Computed values

[DD-r²SCANH with spin-orbit coupling] cubic Bi4Si3O12 (I-43d): calculated VBM–CBM gap = 5.82 eV [lab value: optical gap = 4.35 eV (single crystal, transmission cut-off wavelength)]
[DFT-PBE] (211) tetragonal Mn2B surface (I4/mcm): WF = 4.88 eV
[DFT-r2SCAN] cubic Ba2PtBi (Fm-3m): magnetic moment = 0.10 μ_B/atom
[HSE06 defect energies in mass action] Ga-doped 4H-SiC (10^20 cm⁻³) grown at 2150 °C with an anion share of 1: log₁₀ of the valence-band hole concentration in cm⁻³ = 18.06, log₁₀ of the concentration of compensating charges in cm⁻³ = 17.11, dopant supersaturation = 0.405 eV
[DFT-r2SCAN] tetragonal UIr2Si2 (P4/nmm), no spin: ΔH_f = -0.84 eV atom⁻¹
[DFT-PBE] orthorhombic SrLaPt (Cmcm): ΔH_f = -0.75 eV atom⁻¹
[DFT-r2SCAN] tetragonal YPt3B (P4mm): theoretical density = 14.39 g cm⁻³, E_coh = 6.46 eV atom⁻¹, D(E_F) = 0.16 per eV per atom
[r²SCAN+rVV10] orthorhombic Cs2SnO2 (Pnma): magnetic moment = 0.00 μ_B/atom
[DFT-r2SCAN] trigonal Ag2CoO2 (P-3m1): calculated VBM–CBM gap = 0.00 eV
[DFT-HSE06] orthorhombic AgPaTe3 (Cmcm): calculated min. direct gap = 0.36 eV
[our DFT code (PBE)] −1.5% strained Rh3Au/Os(0001) surface at 10000 Pa and 150 °C (remark: counted from water less hydrogen): ΔE(O*) = 0.73 eV
[VASP (PBEsol with hybrid band edges)] lithium-doped Cu2O with a dopant concentration of 10^18.5 cm⁻³, grown at 750 °C with anion share 1 and a hydrogen partial pressure of 10^0 bar (remark: hydrogen from H2 or its compound with the anion, whichever gives it the lower chemical potential): dopant supersaturation = -0.433 eV
[DFT (LDA)] tetragonal ZrAsP (P4/nmm): volume = 17.4 Å³ per atom
[r²SCAN+rVV10] gamma-InSe (R3m): calculated min. direct gap = 0.80 eV [lab value: smallest direct gap = 1.35 eV (rhombohedral)]
[HSE06 defect energies in mass action] Al-doped 4H-SiC (10^17.5 cm⁻³) grown at 1500 °C with an anion share of 1: log₁₀ of the valence-band hole concentration in cm⁻³ = 16.71, dopant supersaturation = -1.19 eV
[r²SCAN+rVV10] TaNbO2N2 (P-1), (100) surface: ionisation energy = 7.05 eV
[DFT-r2SCAN] zinc-blende GaP (F-43m): volume = 20.2 Å³ per atom [lab value: volume = 20.24 Å³/atom (diffraction)]
[optB86b-vdW] monoclinic AgGaP2S6 (C2): theoretical density = 3.48 g cm⁻³, energy above the convex hull of competing phases = 11 meV atom⁻¹
[VASP (PBE)] H/SH-functionalized Ge(111) (H:SH = 2:1, ε = −1.5%): grafting energy = -0.110 eV per site, ionization potential = 4.48 eV, electron affinity (EA) = 4.40 eV
[DFT-r2SCAN] Si: silicon with 1 As and 1 B added, and 1 Si removed, in charge state +1, structure 87adea: total energy change from the initial state = -0.64 eV
[r²SCAN+rVV10] cubic HfNiPb (F-43m): volume = 19.3 Å³ per atom
[r²SCAN+rVV10] monoclinic NaSn2O2F5 (C2/m): splitting between the top two valence bands at the VBM = 0.09 eV, smallest splitting between the lowest and next conduction bands near the conduction band minimum = 2.89 eV, minimum VB1–VB2 splitting over states near the VBM = 0.01 eV
[r²SCAN+rVV10] dolomite CaMg(CO3)2: volume = 10.5 Å³ per atom [lab value: volume = 10.67 Å³/atom (297 K, diffraction)]
[VASP (PBEsol, Makov-Payne)] HfO2 with a vacant four-coordinated site next to aluminum and magnesium under Δμ(O) = −2 eV conditions: thermodynamic trap depth for the first electron = 0.249 eV, first-electron relaxation energy = 1.11 eV, effective correlation energy U = 0.241 eV
[DFT-r2SCAN] pašavaite (Pd3Pb2Te2): theoretical density = 9.58 g cm⁻³, energy above the convex hull of competing phases = 3 meV atom⁻¹, E_coh = 3.62 eV atom⁻¹, D(E_F) = 0.23 per eV per atom [lab value: density = 9.9 g/cm³ (pašavaite, directly measured, synthetic)]
[DFT-r2SCAN] tetragonal NdIrSi3 (I4mm): ΔH_f = -0.86 eV atom⁻¹
[rev-vdW-DF2] orthorhombic ordered Sn0.5Ge0.5S (Pmc2_1): volume = 22.9 Å³ per atom
[RPBE] (0001) trigonal ReRh2Ir surface (P3m1): nitrogen adsorption energy calculated with the RPBE functional = 0.01 eV, oxygen adsorption energy calculated with the RPBE functional = 0.57 eV, RPBE adsorption energy difference E_ads(N) − E_ads(O) = -0.56 eV
[DFT-r2SCAN] orthorhombic CsPaF6 (Cmme): volume = 19.8 Å³ per atom
[PBE with harmonic solubility and trapping] H in Pd containing 1000 ppm of vacancies at 25 °C: log10 of the apparent Sieverts constant in mol m⁻³ Pa^(−1/2) = 3.21
[DFT-r2SCAN] (110) tetragonal CsPt4Al4 surface (I4/m), another cut: surface energy γ = 0.69 J m⁻²
[DFT-r2SCAN] Pr2Co2B2Cl (I4/mmm) (remark: 4f moments left out): magnetic moment = 0.00 μ_B/atom